Computed values

CdSn2Se2Te (P3m1) by rev-vdW-DF2 => V/N 29 A^3/atom
W3Zn2CdAl6 (Fmmm) by r2SCAN+SOC => V/N 15 A^3/atom
TaNi2As2 (P-3m1) by DFT-HSE06 => V/N 15 A^3/atom
Zn5S3SeTe (R3m), biaxially strained by +3% in the (10-10) plane by DFT-PBEsol => V/N 22 A^3/atom
TiPdCuIn (F-43m) by AM05 => V/N 15 A^3/atom
NaBeSb (P6_3/mmc) by DFT (LDA) => V/N 22 A^3/atom [expt.: volume = 23.10 Å³/atom (diffraction)]
CaWO3 (R-3c) by DFT-r2SCAN => V/N 12 A^3/atom
K3TlBr4 (Pm-3m) by DFT-r2SCAN => V/N 36 A^3/atom
MgBi2F12 (P-1) by r2SCAN+rVV10 => V/N 13 A^3/atom
CsMgAgSe2 (Cmme) by DFT-PBEsol => V/N 29 A^3/atom
LaIn2BiTe4 (P2/m), +3.6% biaxial strain in the (001) plane by DFT (LDA) => V/N 34 A^3/atom
titanium(II) sulfide (TiS) (P-6m2) by mBEEF => V/N 15 A^3/atom [expt.: TiS (R-3m): volume = 14.86 Å³/atom (diffraction)]
Hf2RuN3 (Immm) by DFT-PBEsol => V/N 11 A^3/atom
Ni6GeSi2 (P-62m) by SevenNet-0 (machine-learned potential) => V/N 12 A^3/atom
SnCSi (P3m1) by DFT-r2SCAN => V/N 18 A^3/atom
NaZnSO4F (C2/c) by CAM-B3LYP => V/N 12 A^3/atom